Calculated properties

formula & symmetry & system & lab value & theory & remark & result \\
\hline
NbC & F-43m & +0.75% uniaxial strain along [111] & - & PBE & - & density of states within about 0.2 eV of the Fermi level 0.499 states/eV per atom; mean Fermi velocity 5.324 10⁵ m/s; energy relative to the unstrained cell 0.382 meV/atom; uniaxial stress, positive in tension 1.516 GPa \\
tetragonal Li1 N1 Pb1 & #131 & at 4.5 GPa & - & PBE & without LO-TO splitting & highest zone-center phonon 811 cm-1 \\
anti-ThCr2Si2-type Er$_2$BiO$_2$ & #139 & at 4 GPa & - & PBEsol & - & spin polarisation near the Fermi level -95.58 %; largest spin moment on one atom 2.699 μB \\
ScTe & P63/mmc & +3% uniaxial strain along [11-20] & unstrained ScTe (P63/mmc): a = 4.097, c = 13.602 Å (293 K, diffraction); unstrained ScTe (hexagonal, P63/mmc): density = 5.65 g/cm³ (298 K) & r2SCAN & - & lattice constant c 13.61 Å; density 5.561 g/cm³; mean distance to the nearest neighbour 2.919 Å; shortest distance from Sc to its first shell of neighbours 2.898 Å; longest distance from Sc to its first shell of neighbours 3.010 Å; mean transverse strain -0.948 % \\
trigonal C1 Ge5 Si2 & #156 & +1.5% uniaxial strain along [11-20] & - & PBEsol & - & mean transverse strain -0.331 % \\
orthorhombic O5 Ru1 W1 & #38 & +1.5% biaxial strain in the (100) plane, other dimensions held & - & PET-OMat-S (machine-learned potential) & - & energy relative to the unstrained cell 8.362 meV/atom; mean in-plane stress, positive in tension 6.263 GPa \\
MgZnSi2O6 & R3 & - & - & PBE & - & formation energy -2.38 eV/atom \\
wurtzite cadmium sulfide & - & +3% biaxial strain in the (0001) plane, other dimensions held & unstrained CdS (wurtzite, P63mc): band gap = 2.41 eV (direct) & HSE06@PBE & - & calculated smallest direct gap 1.815 eV \\
orthorhombic O4 Se1 Sn1 & #62 & on the lattice of SnSO4 & - & HSE06@PBE & - & calculated smallest direct gap 4.191 eV \\
Ta2TiCN2 & Amm2 & - & - & PET-MAD-S 1.6 (machine-learned potential) & - & volume 11.4 Å³/atom \\
GaAl2N3 & P3m1 & -3% biaxial strain in the (0001) plane, other dimensions held & GaAl2N3 (alloy, P63mc): band gap = 4.87 eV (film, optical transmittance and reflectance) & PBE & - & calculated band gap 3.00 eV \\
cubic O6 Sr2 Ti1 Zr1 & #225 & on the lattice of Ba2ZrTiO6 & - & PBEsol & - & mean distance to the nearest neighbour 2.176 Å; mean distance from the Sr site to its 12 nearest neighbours 2.888 Å \\